According to sX-LDA, SrTe (space group #194) has a theoretical lowest direct bandgap of 2.456 eV. Measurements on SrTe (Fm-3m) find a smallest direct gap of 3.6 eV (optical spectroscopy).

At the BEEF-vdW level, a lead atom occupying an aluminum lattice site (5-fold site) in LaPdAgAl2 (space group #67) (substituted fraction x = 1/12) shows a density of states within about 0.4 eV of the Fermi energy of 0.665 states/eV per atom.

At the MACE-MPA-0 (machine-learned potential) level, TaAu4 (space group #87) shows an elastic stiffness coefficient c44 of 43.93 GPa, a ν_VRH of 0.402, an isotropic aggregate V_P of 3.458 km s⁻¹, a speed of sound (shear waves, polycrystal) of 1.401 km s⁻¹ and a Debye temperature (elastic) of 181.9 K.

According to DFT-PBEsol, Ba4Sn3Ge9 (space group #8) has an average distance between Sn and its 5 nearest neighbours of 2.883 angstrom.